Computed values

With PET-OMat-S (machine-learned potential), we obtain for TaPt in Pmma a wavenumber of the lowest-lying optical phonon at the Brillouin zone centre (negative if imaginary) of 60.94 cm⁻¹. Calculations on Na2LiRhH6 in P-3m1 with PET-OMat-S (machine-learned potential) yield a V/N of 11.7 A^3/atom. With DFT-LDA, we obtain for K2MnCl4Br2 in I4/mmm (remark: without LO-TO splitting) a highest optical phonon frequency at Γ of 368 cm⁻¹. With DFT (PBEsol), we obtain for CsSrSb in P4/nmm a K0 of 16 GPa. With MS-PBEl, we obtain for Zr3TiN2 in Amm2 (remark: doubtful: it includes the strain energy of another functional's geometry) a formation energy per atom of -1.21 eV/atom. With HSE03, we obtain for La3Zn2Al in P4/mmm a density of states N(E) averaged over approximately EF ± 0.2 eV of 0.933 states/eV per atom. With DFT (PBEsol), we obtain for Ta3TiN2 in P3m1 (remark: without LO-TO splitting) a highest optical phonon frequency at Γ of 601 cm⁻¹. With CAM-B3LYP, we obtain for Mg5SSe4 in I4/mmm (under biaxial strain of +0.75% in the (001) plane) (remark: doubtful: the k-mesh, or the interpolation on it, may be too coarse) a computed E_gap of 6.11 eV. Calculations on RaAuSF in P4/nmm with HSE12s yield a computed E_gap of 1.32 eV. With DFT (PBEsol), we obtain for SrCu4As2 in R-3m (remark: without LO-TO splitting) a highest optical phonon frequency at Γ of 210 cm⁻¹. Calculations on WCu5 in C2/m with EAM (force field) yield a V/N of 13.2 A^3/atom. With mTASK, we obtain for K3InI4 in I4/mmm (uniaxial strain ∥ [100]: +3%) a computed direct gap Eg,dir of 3.884 eV. Calculations on Nb8Cr in I4/mmm with DFT (PBEsol) yield a wavenumber of the lowest-lying optical phonon at the Brillouin zone centre (negative if imaginary) of 107.9 cm⁻¹. With DFT (PBEsol), we obtain for RbTlPdF3Br in Pm an effective mass of electrons of 1.40 m₀. Calculations on BaZrN2 in I-42d with r2SCAN meta-GGA yield a computed E_gap of 2.65 eV. Measurements on BaZrN2 (P4/nmm) find a band gap of 1.97 eV (polycrystal, optical absorption edge). With HSE06 hybrid DFT, we obtain for Fe6GaGe in P4/mmm (remark: doubtful: it relaxed to a cell whose proportions differ from the given one's by over 8%) a total magnetic moment per atom of 2.23 μB/atom. With rev-vdW-DF2, we obtain for Hf2TiN2 in C2/m a density of states N(E) averaged over approximately EF ± 0.4 eV of 0.521 states/eV per atom. Calculations on Ba3Zr2PbO9 in P-3m1 (under biaxial strain of -1.5% in the (0001) plane) with DFT (PBEsol) yield a static dielectric constant ε0 of 50.4. With DFT (PBEsol), we obtain for RuRh in I4_1/amd a room-temperature resistivity of 8.9 uOhm cm. With WC, we obtain for CsRbLi3Br5 in Cm a formation energy per atom of -1.88 eV/atom. Calculations on Ag2ZnGeSe4 in I-4 with DFT-LDA yield a V/N of 23.6 A^3/atom. Calculations on ZrTi2O in Cmmm with DFT (PBEsol) yield a V/N of 14.4 A^3/atom. With DFT (PBEsol), we obtain for Ba4Se3Te in I4/mmm (uniaxial strain ∥ [110]: +0.5%) a wavenumber of the lowest-lying optical phonon at the Brillouin zone centre (negative if imaginary) of 46.69 cm⁻¹, a mean clamped-ion dielectric constant of 5.700 and a n_avg (long-wavelength limit, mean over directions) of 2.388. With DFT (PBEsol), we obtain for KIrSe2 in R-3m (remark: without LO-TO splitting) a highest optical phonon frequency at Γ of 220 cm⁻¹.